Within r2SCAN meta-GGA, Y6SbO12 (space group R-3) is found to have a slope of ln(magnetic moment) vs. ln(volume) of 0.18 and a B of 160 GPa. As measured, Cr2GaC (P63/mmc) has a bulk modulus of 188 GPa (powder, synchrotron XRD in a diamond anvil cell to 50 GPa). rhombohedral Cr2GaC (chromium gallium carbide) (space group #166) was studied in r2SCAN meta-GGA, where its slope of ln(magnetic moment) vs. ln(volume) equals 1.19 and its B equals 144 GPa. hexagonal Fe6MnGe (space group #187) was studied in r2SCAN meta-GGA, where its slope of ln(magnetic moment) vs. ln(volume) equals 0.86 and its B equals 137 GPa. triclinic Al3Ca8 (space group #2) was studied in r2SCAN meta-GGA, where its slope of ln(magnetic moment) vs. ln(volume) equals -0.10 and its B equals 27.8 GPa. monoclinic Pd3AgF9 (space group #15) was studied in r2SCAN meta-GGA, where its slope of ln(magnetic moment) vs. ln(volume) equals 0.03 and its B equals 21.9 GPa. Within r2SCAN meta-GGA, hexagonal MgY2C (space group #194) is found to have a slope of ln(magnetic moment) vs. ln(volume) of 0.27 and a B of 53.0 GPa. Within r2SCAN meta-GGA, tetragonal AgPt6V (space group #123) is found to have a slope of ln(magnetic moment) vs. ln(volume) of 3.70 and a B of 237 GPa. Within r2SCAN meta-GGA, tetragonal Ni2GdSi2 (space group #139) is found to have a slope of ln(magnetic moment) vs. ln(volume) of 0.04 and a B of 142 GPa. tetragonal Ru2MnMgC (space group #123) was studied in r2SCAN meta-GGA, where its slope of ln(magnetic moment) vs. ln(volume) equals 1.29 and its B equals 182 GPa. Within r2SCAN meta-GGA, tetragonal Pt4NiCo (space group #123) is found to have a slope of ln(magnetic moment) vs. ln(volume) of 0.35 and a B of 239 GPa. tetragonal Sn3Eu5H (space group #140) was studied in r2SCAN meta-GGA, where its slope of ln(magnetic moment) vs. ln(volume) equals 0.02 and its B equals 36.2 GPa. Within r2SCAN meta-GGA, tetragonal Sc4La (space group #87) is found to have a slope of ln(magnetic moment) vs. ln(volume) of 1.89 and a B of 44.8 GPa. Within r2SCAN meta-GGA, orthorhombic PdCuF5 (space group #71) is found to have a slope of ln(magnetic moment) vs. ln(volume) of -0.70 and a B of 97.2 GPa. Within r2SCAN meta-GGA, V4FePt5 (space group P4/mmm) is found to have a slope of ln(magnetic moment) vs. ln(volume) of 0.68 and a B of 252 GPa. Within r2SCAN meta-GGA, NiRhIr6 (space group P4/mmm) is found to have a slope of ln(magnetic moment) vs. ln(volume) of 2.98 and a B of 337 GPa. Within r2SCAN meta-GGA, trigonal IrLaSrO6 (space group #163) is found to have a slope of ln(magnetic moment) vs. ln(volume) of 0.02 and a B of 55.5 GPa.